First-principles data

Measurements on NiS (hexagonal, P63/mmc) find an ordered moment of 1.7 μB (for Ni, neutron diffraction). Within r²SCANh, millerite (NiS) (R3m) is found to have a spin moment of Ni of 1.08 μB. Ni2TiAl (Fm-3m) was studied in r2SCAN meta-GGA, where its spin moment of Ni equals 0.00 μB. Experimentally, Ni2SiO4 (Pnma) has an ordered moment of 2.08 μB (for Ni, 2 K, neutron powder diffraction). gamma-Ni<sub>2</sub>SiO<sub>4</sub> was studied in r²SCAN+U, where its spin moment of Ni equals 1.70 μB. 1T-NiTe<sub>2</sub> (P-3m1) was studied in rev-vdW-DF2, where its spin moment of Ni equals 0.00 μB.